DFT results

formula & space group & system & theory & remark & result & experiment \\
\hline
cubic LaPb$_{3}$ & Pm-3m & - & DFT (LDA) & doubtful & average Fermi velocity 5.208 10⁵ m/s & - \\
NaCl-type LaSb & - & +1% biaxial strain in the (001) plane & DFT-PBE & - & atomic volume 35.7 Å3/atom & unstrained LaSb (Fm-3m): volume = 34.17 Å³/atom (diffraction) \\
orthorhombic PbMg$_{2}$SeTe$_{2}$ & Imm2 & - & BLYP+D3 & - & theoretical E$_{gap}$ 1.57 eV & - \\
tetragonal TaCrC$_{2}$ & P4/mmm & on the lattice of TaMoC2 & optB86b-vdW & - & density of states N(E) averaged over approximately E$_{F}$ ± 0.2 eV 0.492 states/eV per atom; average Fermi velocity 3.402 10⁵ m/s; spin polarization near E$_{F}$ 41.54 %; largest on-site spin moment 2.294 μB & - \\